DFT (PBEsol) run on ordered Ge0.125Si0.875 in R3, under biaxial strain of -4.5% in the (0001) plane, other dimensions fixed finished: average nearest-neighbor distance = 2.304 angstrom, shortest bond length from Ge to its first coordination sphere = 2.343 angstrom, longest center-to-vertex distance in the Ge coordination polyhedron = 2.383 angstrom
LDA (VWN) run on Sr2Bi2Se5 in P-3m1 finished: electron effective mass = 0.18 mₑ
hybrid DFT (HSE06) run on BiCuSeO in P4/nmm finished: theoretical VBM–CBM gap = 1.07 eV [observed: band gap 0.8 eV (tetragonal ZrCuSiAs type, powder, 300 K, UV-Vis diffuse reflectance)]
PET-MAD-S 1.6 (machine-learned potential) run on AlPO4 in I-4, under biaxial strain of -2% in the (001) plane finished: strain-induced change in total energy = 1.088 meV/atom, average in-plane normal stress (+ tensile, − compressive) = -0.245 GPa
DFT (LDA) run on SnMoSeTe3 in P3m1 finished: density of states within about 0.2 eV of the Fermi energy = 0.342 states/eV per atom
MACE-MPA-0+D3(BJ) (machine-learned potential) run on ordered Mg0.25Zn0.75O in P3m1, 9 GPa finished: volume = 11.4 Å^3/atom
PBEsol+D3 run on ordered Cd0.5Zn0.5Te in P3m1 finished: Debye temperature ΘD from the average sound velocity = 178.4 K
SevenNet-l3i5 (machine-learned potential) run on ordered Mg0.375Zn0.625O in P3m1, P3m1 configuration, 38% heteroatomic pairs finished: ΔHf = -1.89 eV atom⁻¹
PBE+D3(BJ) run on AlPS4 in I222 finished: density = 2.185 g/cm^3, average nearest-neighbor distance = 2.096 angstrom, length of lattice vector a = 5.499 angstrom, lattice constant b = 5.642 angstrom, lattice constant c = 9.121 angstrom, shortest interatomic distance involving Al = 2.259 angstrom
rev-vdW-DF2 run on Y3Ga8 in Immm (remark: doubtful: it includes the strain energy of another functional's geometry) finished: ΔHf = -0.55 eV atom⁻¹
DFT (PBE) run on HfNbSi2O8 in P2 finished: shortest bond length from Hf to its first coordination sphere = 2.059 angstrom, longest center-to-vertex distance in the Hf coordination polyhedron = 2.095 angstrom
DFT (PBEsol) run on AuF in Fm-3m (remark: doubtful: the cell is unstable against strain in DFT) finished: elastic constant C11 = 47.99 GPa, elastic constant C12 = 119.0 GPa, elastic constant C44 = -23.00 GPa